DFT results

AM05 run on VMoN2 (P-3m1), Ti substituting for Mo (site 2 of 2), 1 in 8 (remark: doubtful: it includes the strain energy of another functional's geometry) finished: substitution energy E_sub = -2.23 eV
PBEsol run on BiSbSe2Te, two-dimensional crystal finished: ionization potential (IP) = 5.59 eV
PET-MAD-S 1.6 (machine-learned potential) run on IrPtGe2 (Pmc21), (010) surface, 12.6 Å film finished: E_surf = 1.80 J m⁻²
PBEsol run on wurtzite BN(11-20) surface, film 11.5 angstroms in thickness finished: EA = 2.82 eV [experiment: BN (cubic, F-43m): electron affinity -0.3 eV]
PET-MAD-S 1.6 (machine-learned potential) run on MoK2O4 (C2/m, #12) finished: V/N = 18.1 A^3/atom [experiment: volume 18.21 Å³/atom (diffraction)]
PET-OMAD-S (machine-learned potential) run on Ti2SiO6 (C2, #5) finished: excess enthalpy over a mechanical mixture of P3221 SiO2 and P3221 TiO2 = 4.939 meV per atom
PBE run on rhombohedral Bi (R-3m), (11-20) surface, 11.5 Å film finished: mean distance to the closest neighbouring atom = 3.005 Å, vertical distance between the film's topmost and bottommost nuclei = 8.804 Å, closest atom–atom distance = 2.931 Å
PBE run on TiSi (Cmmm, #65), neutral Si-on-Ti antisite defect, simulation box of 32 atoms finished: mean outward relaxation of the nearest neighbours around the defect = -0.012 Å, maximum displacement of a host atom from its unrelaxed position = 0.206 Å
PBE run on TiHfC2 (P4/mmm, #123) finished: density of states N(E) averaged over approximately EF ± 0.4 eV = 0.150 states/eV per atom
LDA (VWN) run on ZnMnBr4 (P2/m, #10), two-dimensional crystal, 1L finished: calculated bandgap energy = 1.19 eV
PBE run on SiGeO4(100) surface (Cmmm, #65), film 12.3 angstroms in thickness finished: ionization potential (IP) = 8.03 eV
PBEsol run on AlGaInN3(100) surface (P21, #4), film 9.8 angstroms in thickness finished: mean distance to the closest neighbouring atom = 1.922 Å, vertical distance between the film's topmost and bottommost nuclei = 8.128 Å, closest atom–atom distance = 1.840 Å
PBE run on GaAlAg2Te4 (I-4, #82), substitutional Co impurity at the Al site, substituted fraction x = 1/4 finished: cell parameter a = 6.369 Å, length of lattice vector c = 12.26 Å, ⟨dNN⟩ (dopant site, 4-fold coordination) = 2.527 Å, volumetric strain based on volume per atom = -1.539 %
r2SCAN run on W2MoHf3C3N3 (P31m, #157) finished: density of states N(E) averaged over approximately EF ± 0.4 eV = 0.359 states/eV per atom
HSE06@PBE run on rhombohedral BiI3 (R-3), sheet, 1 layer (remark: doubtful: the k-points may have missed a band edge, or a crossing of bands) finished: calculated minimum direct band gap = 3.512 eV [experiment: bulk BiI3 (R-3): smallest direct gap 1.96 eV (single crystal, spectroscopic ellipsometry)]
PBEsol run on GeScBiTe4 (I-4m2, #119) finished: formation energy per atom = -0.41 eV atom⁻¹
LDA run on Li4RhH4 (I4/m), (001) surface, 6.1 Å film finished: density of states N(E) averaged over approximately EF ± 0.2 eV = 0.203 states/eV per atom
PBE run on SnGe3SeSTe2 (Pm, #6) finished: electron band mass = 0.37 m_0
PBE run on Ni3Cs2Se4 (Fmmm, #69), neutral Ni vacancy defect (site 2 of 2), simulation box of 36 atoms finished: mean outward relaxation of the nearest neighbours around the defect = 0.118 Å, maximum displacement of a host atom from its unrelaxed position = 0.149 Å
PBE run on Al2CuRh (Pmm2, #25), neutral Rh vacancy defect (site 3 of 3), simulation box of 24 atoms finished: density of states N(E) averaged over approximately EF ± 0.4 eV = 0.300 states/eV per atom
HSE06 run on ZnSn2O3, neutral O vacancy defect (next to 1 Sn and 3 Zn) in a sheet, simulation box of 36 atoms finished: calculated widest band gap in the vicinity of the Fermi level = 2.631 eV, calculated HOMO-LUMO gap = 2.631 eV
PBEsol run on KF(110) surface (Fm-3m, #225), film 9.4 angstroms in thickness finished: E_surf = 0.43 J m⁻²
PBEsol run on Zr3HfSe4S4 (C2, #5) (remark: doubtful: it includes the strain energy of another functional's geometry) finished: formation energy per atom = -1.32 eV atom⁻¹
PBE0@PBE run on beta-Si3N4(0001) surface, film 5.8 angstroms in thickness finished: ionization potential (IP) = 7.46 eV